DFT results

W3S2Se4 in P3m1 by HSE06+D3(BJ) -> computed direct band gap 1.213 eV
Mg3Sn2ZnO6 in P4mm, at 6 GPa by DD-r²SCANH -> computed direct band gap 2.886 eV
In3AlP4 in R-3m, at 6 GPa by TPSS -> computed bandgap energy 0.00 eV; vs experiment: In3AlP4 (alloy, P63mc): band gap 2.05 eV (nanostructure, 300 K, cathodoluminescence)
Na2LiCu3Ge6 in R32 by optB86b-vdW (remark: doubtful: it includes the strain energy of another functional's geometry) -> formation energy per atom 0.13 eV/atom
CaIrInSn in Cmc21, at 2 GPa by r2SCAN -> DOS near EF (about ±0.2 eV) 0.431 states/eV per atom
L12 FePd3 in Pm-3m by r²SCAN-L (remark: doubtful) -> mean Fermi speed 2.933 10⁵ m/s
Zr4HfSiN2 in P-6m2 by r2SCAN -> single-crystal elastic constant C33 290.7 GPa, single-crystal elastic constant C44 68.37 GPa, Poisson's ratio (Hill) 0.296, polycrystalline longitudinal sound velocity 5.800 km/s, shear sound speed (polycrystalline) 3.119 km/s, Debye temperature from elastic constants 405.9 K
Mg4PdZn2 in R-3m by HSE06 -> computed bandgap energy 0.00 eV
C4H11NO2 in P21/c by r²SCAN+D3(BJ) -> lowest ω_opt(Γ) (< 0 if imaginary) 58.88 cm-1
Zr3TaNb8 in R3m, +1% equibiaxial strain in (10-10) by r²SCAN+D3(BJ) -> DOS near EF (about ±0.4 eV) 1.419 states/eV per atom, energy relative to the unstrained structure 1.635 meV/atom, mean biaxial stress (tension positive) 1.415 GPa
Ga2Al5As2Sb5 in R3m by PET-OMat-S (machine-learned potential) -> formation energy per atom -0.21 eV/atom
KNaLiAu3P2 in R3m by LDA (remark: doubtful: it includes the strain energy of another functional's geometry) -> formation energy per atom -0.41 eV/atom
θ-Al2Cu in I4/mcm by N12-SX -> DOS near EF (about ±0.2 eV) 0.277 states/eV per atom
Ta3Cr7FeAl in P3m1 by AM05 -> DOS near EF (about ±0.4 eV) 0.932 states/eV per atom
MgZrPt4Ga2 in Amm2, +1% equibiaxial strain in (001) by PET-OMAD-S (machine-learned potential) -> V/N 16.3 Å³/atom
Sc2PdGa2 in P4/mbm by HISS -> V/N 18.1 Å³/atom
ScIn3AlN5 in R3m by PBEsol -> formation energy per atom -0.55 eV/atom
In2AlPAs2 in P3m1 by optB88-vdW (remark: doubtful: it includes the strain energy of another functional's geometry) -> formation energy per atom -0.33 eV/atom
Cr3Ir in Pm-3n by SCAN -> formation energy per atom -0.16 eV/atom
Mn3Fe2Co2 in R3m, -0.5% equibiaxial strain in (0001) by PBEsol -> DOS near EF (about ±0.2 eV) 1.466 states/eV per atom, energy relative to the unstrained structure 1.100 meV/atom, mean biaxial stress (tension positive) -3.599 GPa
LaMnNP in P4/nmm by PBEsol+DMFT -> max. long-lived d moment (PM state) 1.096 Bohr magnetons, maximum equal-time d-shell moment 2.136 Bohr magnetons, quasiparticle mass enhancement 1/Z 2.461
Sn2ReS3Se3 in Cm by r²SCAN+rVV10 -> mean bond length between the Sn site and its 6 nearest neighbours 2.674 Å
MgCu3 in Pmmn by r2SCAN -> formation energy per atom -0.04 eV/atom
La2FeIr4Ge3 in P-4m2 by PBEsol (remark: not the ground state; without LO-TO splitting) -> highest Γ-point phonon frequency 272 cm-1